Crystal	Space group	measured	Method	Remark	Result
monoclinic Mn2Si(P2O7)2	C2/c, No. 15	-	r2SCAN+U	-	largest site-resolved magnetic moment 4.21 μ_B; saturation magnetic polarisation J_s 0.00 T; energy of the lowest non-ferromagnetic order relative to the ferromagnetic state -3 meV per magnetic atom
rock salt GdN	-	saturation moment per atom = 3.5 μB; GdN (Fm-3m): ordered moment = 7 μB (film, 79.4 nm, for Gd, SQUID saturation magnetisation)	r2SCAN	-	largest site-resolved magnetic moment 6.93 μ_B; saturation magnetic polarisation J_s 2.65 T; spin polarization ratio at the Fermi energy (absolute value) 100 %; energy of the lowest non-ferromagnetic order relative to the ferromagnetic state 10 meV per magnetic atom
monoclinic GdAs23Te12Se24	Cm, No. 8	-	r2SCAN+rVV10	the magnetic order is undecided	largest site-resolved magnetic moment 7.01 μ_B; saturation magnetic polarisation J_s 0.05 T; energy of the lowest non-ferromagnetic order relative to the ferromagnetic state 0.0 meV per magnetic atom
Ba7CuFe8As16O44	P1	-	r2SCAN+U	the magnetic order is undecided	largest site-resolved magnetic moment 3.73 μ_B; saturation magnetic polarisation J_s 0.01 T; energy of the lowest non-ferromagnetic order relative to the ferromagnetic state -155 meV per magnetic atom
KCrP	P4/nmm	-	r2SCAN+rVV10	the magnetic order is undecided	largest site-resolved magnetic moment 2.37 μ_B; saturation magnetic polarisation J_s 0.36 T; spin polarization ratio at the Fermi energy (absolute value) 10 %; energy of the lowest non-ferromagnetic order relative to the ferromagnetic state 0.0 meV per magnetic atom
monoclinic Ca7Mn16BeAs16	Cm, No. 8	-	HSE06	-	largest site-resolved magnetic moment 4.34 μ_B; saturation magnetic polarisation J_s 0.00 T
FeCoB	P4/mbm	-	r2SCAN	-	largest site-resolved magnetic moment 2.47 μ_B; saturation magnetic polarisation J_s 1.64 T; spin polarization ratio at the Fermi energy (absolute value) 70 %; energy of the lowest non-ferromagnetic order relative to the ferromagnetic state 117 meV per magnetic atom
tetragonal FeTiN2	I41/amd, No. 141	-	r2SCAN	-	largest site-resolved magnetic moment 3.42 μ_B; saturation magnetic polarisation J_s 0.00 T; spin polarization ratio at the Fermi energy (absolute value) 0.00 %; energy of the lowest non-ferromagnetic order relative to the ferromagnetic state -23 meV per magnetic atom